HSE06 predicts that C15H9Br3N2O4S [P-1] has a computed direct gap Eg^dir of 3.42 eV and a computed Eg^SOC of 3.41 eV.

HSE06 predicts that bodieite (Bi2O10STe2) has a computed direct gap Eg^dir of 5.03 eV, a computed Eg^SOC of 4.53 eV and a computed direct gap Eg,dir with spin-orbit coupling included of 4.59 eV.

HSE06 predicts that BaK2O2 [P-3m1] has a computed direct gap Eg^dir of 4.17 eV and a computed Eg^SOC of 3.76 eV.

HSE06 predicts that C12H10Li2N4O10 [P21/m] has a computed direct gap Eg^dir of 4.05 eV and a computed Eg^SOC of 3.93 eV.

HSE06 gives F5OSn2 [C2/m] a computed direct gap Eg^dir of 3.94 eV, a computed Eg^SOC of 3.32 eV and a computed direct gap Eg,dir with spin-orbit coupling included of 3.94 eV.

HSE06 predicts that CuKMgS2 [P2/c] has a computed direct gap Eg^dir of 3.71 eV and a computed Eg^SOC of 3.63 eV.

HSE06 predicts that CsAuF6 [R-3] has a computed direct gap Eg^dir of 4.59 eV, a computed Eg^SOC of 4.45 eV and a computed direct gap Eg,dir with spin-orbit coupling included of 4.54 eV.

HSE06 predicts that CuRhSe2 [R-3m] has a computed direct gap Eg^dir of 1.86 eV, a computed Eg^SOC of 0.78 eV and a computed direct gap Eg,dir with spin-orbit coupling included of 1.80 eV.

HSE06 gives Ag3O8P2 [P-1] a computed direct gap Eg^dir of 1.14 eV.

HSE06 gives Ce2Rb3S6Tm [C2/m] (remark: 4f levels left out) a computed direct gap Eg^dir of 3.04 eV.

HSE06 gives GaNaO4Si [P63] a computed direct gap Eg^dir of 5.87 eV and a computed Eg^SOC of 5.87 eV.

HSE06 predicts that AgF6GaPd [P42nm] has a computed direct gap Eg^dir of 2.65 eV.

In experiments on Sr2MgWO6 (I4/m), the optical gap is 3.6 eV (at room temperature, from the onset of optical absorption). GW (G₀W₀@r2SCAN) predicts that Sr2MgWO6 [I4/m] has a computed direct gap Eg^dir of 5.08 eV, a quasiparticle weight at the valence band maximum of 0.76, a quasiparticle renormalization factor Z at the CBM of 0.80, a computed Eg^SOC of 5.04 eV and a computed direct gap Eg,dir with spin-orbit coupling included of 5.06 eV.

r2SCAN+rVV10 predicts that CaCd3Cl8 [R-3m] has a computed direct gap Eg^dir of 4.18 eV.

HSE06 gives NaNbSSe [P63mc] a computed direct gap Eg^dir of 1.65 eV and a computed Eg^SOC of 1.02 eV.

HSE06 gives AmO5SiV [P-1] a computed direct gap Eg^dir of 2.08 eV.

HSE06 predicts that In11O24Sb3 [P1] has a computed direct gap Eg^dir of 2.66 eV, a computed Eg^SOC of 2.65 eV and a computed direct gap Eg,dir with spin-orbit coupling included of 2.66 eV.

HSE06 gives Br3GaNa [P21/m] a computed direct gap Eg^dir of 4.20 eV and a computed Eg^SOC of 4.17 eV.

When SrNbO2N (alloy, I4/mcm) is measured, the band gap is 1.9 eV (optical absorption edge). HSE06 gives SrNbO2N [P42/mcm] a computed direct gap Eg^dir of 1.35 eV and a computed Eg^SOC of 1.31 eV.

r2SCAN+rVV10 predicts that BrO2RbS [Pmmn] has a computed direct gap Eg^dir of 1.99 eV.

HSE06 gives Cl6NaRhTl2 [Fm-3m] a computed direct gap Eg^dir of 2.98 eV, a computed Eg^SOC of 2.88 eV and a computed direct gap Eg,dir with spin-orbit coupling included of 2.91 eV.

HSE06 gives K3Zn2IrO6 [C2/m] a computed direct gap Eg^dir of 1.06 eV.

HSE06 gives C9H7NO2 [P21] a computed direct gap Eg^dir of 3.67 eV and a computed Eg^SOC of 3.67 eV.

HSE06 gives Cl12La7Pd [P-1] a computed direct gap Eg^dir of 0.58 eV.